First-principles data

ordered In0.5Al0.5P0.5As0.5 in P3m1, No. 156, (0001)-plane biaxial strain: -0.5% by GFN1-xTB (tight binding) → lowest optical phonon at the zone centre (negative if imaginary) 15.14 cm⁻¹
AuIn2 in P-3m1, No. 164, in the unit cell of CuIn2 by GGA-PBEsol → mean distance to the nearest neighbour 2.763 Å, mean distance from the Au site to its 6 nearest neighbours 2.763 Å
ordered Ga0.5Al0.5Sb in R3m, No. 160 by GGA-PBE → bulk modulus 46 GPa
ordered Sn0.5Ge0.125Si0.375 in R3m, No. 160, (0001)-plane biaxial strain: +0.5% by GGA-PBEsol → calculated band gap 0.00 eV
Cd3AlGaSnO8 in Cm, No. 8, (010)-plane biaxial strain: -2% by SCAN → mean electron effective mass 0.22 electron masses
Al3As2Sb in P3m1, No. 156 by r²SCAN → mean electron effective mass 0.12 electron masses
MgReN2 in P63/mmc, No. 194 by r²SCAN → formation energy -0.45 eV per atom
Ti2Si3C5 in R3m, No. 160, (0001)-plane biaxial strain: +3% by GGA-PBE (remark: doubtful) → mean electron effective mass 0.94 electron masses
ScNiBi in F-43m, No. 216, in the unit cell of ScNiSb by WC → net magnetic moment 0.00 μB per atom
Ta2O5 (tantala) in I4/mmm, No. 139 by GGA-PBE → calculated band gap 1.68 eV [lab value: Ta2O5 (phase not stated): band gap = 4.0 eV (n-type)]
Cr2OSCl2 in Pmm2, No. 25 by DFT-LDA → formation energy -1.26 eV per atom
CsBr (cesium bromide) in Fm-3m, No. 225, in the unit cell of RbBr by GGA-PBEsol (remark: without LO-TO splitting) → highest zone-center phonon frequency 102 cm⁻¹ [lab value: unstrained CsBr (Pm-3m): highest zone-centre phonon = 76.39 cm⁻¹ (measured phonon dispersion)]
Fe3Al (triiron aluminide) in Pm-3m, No. 221, external pressure of 12 GPa by GGA-PBEsol (remark: doubtful) → density of states within about 0.2 eV of the Fermi level 0.642 states/eV per atom, spin polarisation near the Fermi level -6.37 %
CdZnO2 in R3m by r²SCAN → calculated band gap 0.35 eV
BaSnO2S in P4/mmm, No. 123, external pressure of 5 GPa by PET-MAD-S 1.6 (machine-learned potential) → volume 17.1 Å³ per atom
ordered WSe1.25Te0.75 in Cm, No. 8, +1.5% uniaxial deformation along [001], cell otherwise fixed by PBE+D3(BJ) → mean electron effective mass 0.47 electron masses
ordered Sn0.5Ge0.25Si0.25 in Pmm2, No. 25 by DFT-LDA → lattice constant a 4.192 Å, lattice constant b 4.245 Å, lattice constant c 6.029 Å, density 5.234 g/cm³, mean distance to the nearest neighbour 2.528 Å, shortest distance from Sn to its first shell of neighbours 2.575 Å
Ni3Ag3GaBi in Pmm2, No. 25 by PET-OMat-S (machine-learned potential) → lowest optical phonon at the zone centre (negative if imaginary) 49.74 cm⁻¹
V2Te3 in R-3, No. 148, (0001)-plane biaxial strain: +2% by GGA-PBEsol → density of states within about 0.2 eV of the Fermi level 1.010 states/eV per atom, spin polarisation near the Fermi level 89.28 %, largest spin moment on one atom 2.060 μB
GeSc2Se2Te2 in Imm2, No. 44, (001)-plane biaxial strain: -1% by PET-MAD-S 1.6+D3(BJ) (machine-learned potential) → energy relative to the unstrained cell 2.406 meV/atom, mean in-plane stress, positive in tension -1.509 GPa
MgScGe2 in Amm2, -0.8% biaxial strain in the (001) plane by GGA-PBEsol → density of states within about 0.2 eV of the Fermi level 0.446 states/eV per atom, mean Fermi velocity 4.474 10⁵ m/s, energy relative to the unstrained cell 1.509 meV/atom, mean in-plane stress, positive in tension -1.527 GPa
PbCdTe2 in P3m1, No. 156 by WC → mean electron effective mass 0.30 electron masses
cubic BTO, ε_biax = -3% in the (111) plane, all other strains zero by WC → calculated smallest direct gap 1.787 eV [lab value: unstrained BaTiO3 (Pm-3m): band gap = 3.41 eV (thermal gap from high-temperature equilibrium conductivity (above 600 C), conductivity minimum vs PO2)]
HfNb in P21/m by GGA-PBEsol → density 11.59 g/cm³, mean distance to the nearest neighbour 2.833 Å, lattice constant a 2.991 Å, lattice constant b 4.637 Å, lattice constant c 5.747 Å, β of the conventional cell 102.7 °
Cd5ZnTe6 in C2/m, No. 12 by r²SCAN → mean distance from the Zn site to its 2 nearest neighbours 2.598 Å
YGa2AlN4 in Pm by DFT-LDA → hole mass (harmonic mean over directions) 2.041 m_e
PtNi3Al4 in R3, at 6 GPa by GGA-PBEsol → change in volume -3.157 %
ZrO2 (zirconium dioxide) in P42/nmc, No. 137 by GGA-PBEsol (remark: doubtful: two programs disagree under PBEsol) → lowest optical phonon at the zone centre (negative if imaginary) 114.7 cm⁻¹
B20 manganese monosilicide, (001)-plane biaxial strain: -2.25% by PET-OMat-S (machine-learned potential) → volume 11.2 Å³ per atom [lab value: unstrained MnSi (P213): volume = 11.84 Å³/atom (diffraction)]
PbFe2HfO6 in R32 by PET-OMat-S (machine-learned potential) → volume 12.0 Å³ per atom
fluorite-type CoSi2 in Fm-3m, +0.8% biaxial strain in the (001) plane by GGA-PBEsol → density of states within about 0.2 eV of the Fermi level 0.342 states/eV per atom, mean Fermi velocity 7.440 10⁵ m/s, energy relative to the unstrained cell 1.059 meV/atom, mean in-plane stress, positive in tension 1.703 GPa
ordered RbCl0.6Br0.4 in Immm, No. 71, (001)-plane biaxial strain: +0.5% by optB88-vdW → mean electron effective mass 0.39 electron masses